Simulation summary

Q: What does PBE give for LiAgCl₂ (R3̄m) (+1.6% uniaxial deformation along [11̄00], cell otherwise fixed)?
A: The computed direct band gap is 2.990 eV.

Task: estimate the r2SCAN result for LaHg2 (P6/mmm).
Answer: frequency of the lowest Γ-point optical mode (negative values denote imaginary frequencies) 44.20 cm-1

Task: estimate the MACE-MPA-0 (machine-learned potential) result for Cd₄Mg₂S₃Se₃ (P3m1).
Answer: Hill-averaged shear modulus GH 15.25 GPa, isotropic Young's modulus in the Voigt–Reuss–Hill (VRH) scheme 41.22 GPa, C11 67.58 GPa, C12 39.32 GPa, C13 31.41 GPa and C33 76.36 GPa

Q: What does GFN1-xTB (tight binding) give for hexagonal boron nitride (biaxially strained by -1% in the (0001) plane)?
A: The computed direct band gap is 3.440 eV.
In the lab, BN (hexagonal layered, P63/mmc) shows a smallest direct gap of 6.36 eV (film, 300 K, photocurrent excitation spectroscopy).

Q: What does rev-vdW-DF2 give for 1T-stannic selenide (shear strain of +5.4% between the [11̄00] and [0001] directions) (remark: without LO-TO splitting)?
A: The maximum zone-center phonon frequency (no LO-TO splitting) is 235 cm-1.

Task: estimate the PBEsol result for Al4AsSb3 (R3m).
Answer: computed direct band gap 0.385 eV

Q: What does MACE-MPA-0 (machine-learned potential) give for Li4NbCu3O8 (C2/m) (+3% biaxial strain in the (001) plane)?
A: The mean atomic volume is 10.4 A^3/atom.

Q: What does PET-OMat-S (machine-learned potential) give for GePbCSn (P3m1) (+3% biaxial strain in the (0001) plane, other dimensions held)?
A: The E(ε) − E(0) is 16.45 meV/atom and the average in-plane stress (tensile positive) is 3.339 GPa.

Q: What does PBEsol give for cubic perovskite barium metatitanate (biaxially strained by +2.4% in the (001) plane)?
A: The me* is 0.60 m_0.
Experiment gives unstrained BaTiO3 (phase not stated) an electron mass of 10 m_e (smallest effective mass, slightly oxygen-deficient).

Q: What does PBE give for SrAl₂ZrO₆ (R32)?
A: The ΔHf is -3.00 eV atom⁻¹.

Task: estimate the MACE-MPA-0 (machine-learned potential) result for BaCaO₂ (R3̄m).
Answer: frequency of the lowest Γ-point optical mode (negative values denote imaginary frequencies) -186.9 cm-1

Task: estimate the PBEsol result for pyrochlore lutetium stannate.
Answer: Hill-averaged Poisson ratio 0.272, speed of sound (longitudinal, polycrystalline) 6.077 km s⁻¹, transverse elastic wave velocity in the polycrystal 3.399 km s⁻¹ and Debye characteristic temperature from elastic data 486.9 K